DFT results

r2SCAN+rVV10 gives Cs<sub>3</sub>Cu<sub>3</sub>Sb<sub>2</sub> (R-3m) an enthalpy of formation of -0.28 eV per atom.

PBE gives Li2Tl (Cmcm) an enthalpy of formation of -0.24 eV per atom.

r2SCAN+rVV10 predicts that BiCuSe<sub>2</sub> (R-3m) has an enthalpy of formation of -0.23 eV per atom. Experimentally, BiCuSe2 (phase not stated) has a formation enthalpy of -105.9 kJ/mol (298 K, EMF).

PBE gives CsLi<sub>4</sub>Cl<sub>5</sub> (P4/nmm) an enthalpy of formation of -1.87 eV per atom.

r2SCAN+rVV10 gives Sr2PbI6 (R-3m) an enthalpy of formation of -1.53 eV per atom.

PBE gives Fe<sub>2</sub>N (Pnnm) an enthalpy of formation of -0.02 eV per atom. Measurements on Fe2N (Pbcn) find a formation enthalpy of -34.01 kJ/mol (powder, 298 K, oxide-melt solution calorimetry).

PBEsol gives Lu2Se3 (P21/m) an enthalpy of formation of -1.77 eV per atom.

r2SCAN gives Cu<sub>2</sub>ZnPdO<sub>4</sub> (C2/c) an enthalpy of formation of -0.89 eV per atom.

PBE gives Gd2NiO4 (I4/mmm) an enthalpy of formation of -2.63 eV per atom.

r2SCAN gives Cu2MgSnS4 (Pm) (no spin) an enthalpy of formation of -0.67 eV per atom.

r2SCAN gives Fe<sub>2</sub>CoNi (Pm-3m) an enthalpy of formation of -0.09 eV per atom.

r2SCANh gives NaAlSe<sub>2</sub> (I4/mcm) an enthalpy of formation of -1.24 eV per atom.